DFT results

Ta3NiAl2C (space group Fd-3m); PBE; net moment: 0.00 μB/atom
L12 Ni3Fe; PBE; net moment: 1.18 μB/atom; vs expt.: saturation moment per atom = 1.2 μB (Cu3Au type, 0 K, ordered state)
Mn5FeSi2 (space group Amm2); PBEsol (remark: doubtful: it relaxed to a cell whose proportions differ from the given one's by over 8%); net moment: 1.08 μB/atom
Mn3Ge (space group Pm-3m); PBE; net moment: 1.27 μB/atom; vs expt.: Mn3Ge (D0_22, I4/mmm): saturation moment per atom = 0.23 μB (298 K, composition Mn3.4Ge)
LaMnSi2 (space group Cmcm), under biaxial strain of -2% in the (100) plane; LDA; net moment: 0.39 μB/atom; vs expt.: unstrained LaMnSi2 (Cmcm): saturation moment per atom = 0.45 μB (powder, 4.2 K, magnetisation extrapolated to infinite field)
SrGe2V2O8 (space group P-3c1); PBE+U; net moment: 0.31 μB/atom
Co2AlF9 (space group C2); PBE+U; net moment: 0.00 μB/atom
RhCo3 (space group Cmmm), [001]–[010] shear strain: +3%; PBE; net moment: 1.45 μB/atom